* Nb4Ta2TiZrGe4 (space group I4mm): HSE heat of formation -0.56 eV per atom
* aluminum orthoarsenate (AlAsO4) (space group Fd-3m): MACE-MPA-0 (machine-learned potential) Poisson's ratio (Voigt–Reuss–Hill average) 0.351
* Sc4PSb3 (space group Cmmm): PET-OMAD-S (machine-learned potential) volume per atom 22.8 Å^3/atom
* Ni3Co3Nb2 (space group C222): HSE heat of formation -0.16 eV per atom
* In3GaSe3S (space group R3m), at 1 GPa: r2SCAN+D3(BJ) minimum optical phonon frequency ω_min at the Γ point (imaginary modes negative) 22.01 cm⁻¹
* AgKO2 (space group C2/c), +1.5% biaxial strain in the (001) plane: r²SCAN calculated band gap 1.58 eV
* MoCu2Au2 (space group P-3m1), on the lattice of MoPd2Au2: HSE (remark: without LO-TO splitting) maximum zone-center phonon frequency (no LO-TO splitting) 206 cm⁻¹
* NiIr4 (space group R-3m): r²SCAN (remark: without LO-TO splitting) maximum zone-center phonon frequency (no LO-TO splitting) 261 cm⁻¹
* Ga4AlSb5 (space group I-4): GGA-PBEsol hole eff. mass (directional harmonic avg.) 0.050 m₀, Hill shear modulus 30.92 GPa, polycrystalline Young's modulus (Hill) 77.50 GPa, C11 87.59 GPa, C12 31.54 GPa
* Co4NiTa (space group F-43m): GGA-PBEsol Debye temperature from elastic constants 437.5 K
* Mg2GaPN4 (space group Pmn21), -0.8% biaxial strain in the (001) plane: PET-OMat-S (machine-learned potential) strain energy per atom 1.528 meV atom⁻¹, half-trace of the in-plane stress tensor (compression negative) -2.746 GPa
* AsNO (space group Cc), on the lattice of PNO: GGA-PBEsol minimum optical phonon frequency ω_min at the Γ point (imaginary modes negative) 213.2 cm⁻¹
* IrRh2Co (space group I-4m2): DFT-LDA calculated band gap 0.00 eV
* Sn2F3Cl (space group Cmcm): r²SCAN (remark: doubtful: two programs disagree under PBEsol) volume per atom 21.1 Å^3/atom [experiment: Sn2F3Cl (P212121): volume 20.39 Å³/atom (diffraction)]
* Zr3C2 (space group R-3c): PET-OMAD-S (machine-learned potential) C44 82.34 GPa, Poisson's ratio (Voigt–Reuss–Hill average) 0.288, v_L (polycrystal) 6.414 km/s, polycrystalline shear wave velocity 3.502 km/s, Debye temperature from elastic constants 470.7 K
* SiP (space group R-3m), at 3 GPa: optPBE-vdW minimum optical phonon frequency ω_min at the Γ point (imaginary modes negative) 110.4 cm⁻¹
* Ga3P2As (space group I-4m2), -1% biaxial strain in the (001) plane: r²SCAN unit-cell parameter a 3.866 Å, lattice parameter c 16.69 Å, D_calc 4.607 g/cm^3, mean nearest-neighbour (NN) spacing 2.372 Å, shortest As–neighbor distance in the first coordination shell 2.420 Å, maximum first-shell As–neighbour separation r_max 2.420 Å
* In2GaZnAu4Ba2 (space group C222): BEEF-vdW DOS near E_F (about ±0.2 eV) 0.584 states/eV per atom
* CoNiCuGa2 (space group P3m1): PET-OMat-S (machine-learned potential) minimum optical phonon frequency ω_min at the Γ point (imaginary modes negative) 95.22 cm⁻¹
* Ca3AsBrCl2 (space group P4/mmm): DD-r2SCANH calculated band gap 3.44 eV
* HfIn2MgO6 (space group R3): r²SCAN average electron effective mass 0.34 m₀
* MgCd3F8 (space group Immm): TM heat of formation -2.58 eV per atom
* Pb2Be4S3Se3 (space group P3m1): r2SCAN+rVV10 DOS near E_F (about ±0.4 eV) 0.208 states/eV per atom
* NbRh3 (space group Pm-3m), -2% biaxial strain in the (111) plane: GGA-PBEsol (remark: without LO-TO splitting) maximum zone-center phonon frequency (no LO-TO splitting) 257 cm⁻¹
* Co3FeMn2Si6 (space group C2/m): RPA@PBEsol (remark: doubtful: it includes the strain energy of another functional's geometry) mixing energy relative to MnCoSi2 and FeCoSi2 in the P4/mmm structure -5.773 meV atom⁻¹
* HgNa3F6 (space group R3): SevenNet-l3i5 (machine-learned potential) heat of formation -2.19 eV per atom
* HgMg3S3Te (space group Pmm2): r²SCAN average electron effective mass 0.22 m₀
* Pt2HfSi2 (space group I4/mmm): r2SCAN+rVV10 DOS near E_F (about ±0.2 eV) 0.565 states/eV per atom
* In2Te (space group Cmcm), +1% biaxial strain in the (100) plane: r²SCAN unit-cell parameter a 4.370 Å, unit-cell parameter b 13.27 Å, lattice parameter c 6.438 Å, D_calc 6.354 g/cm^3, mean nearest-neighbour (NN) spacing 3.075 Å, shortest Te–neighbor distance in the first coordination shell 3.059 Å [experiment: unstrained In2Te (phase not stated): density 6.47 g/cm³]
* CuNbHf (space group P4/nmm): SCAN volume per atom 16.9 Å^3/atom
* Al2PtCu (space group Pmmm), on the lattice of IrPtAl2: HSE calculated band gap 0.00 eV
* CaBa5 (space group P4/mmm): AM05 DOS near E_F (about ±0.4 eV) 1.166 states/eV per atom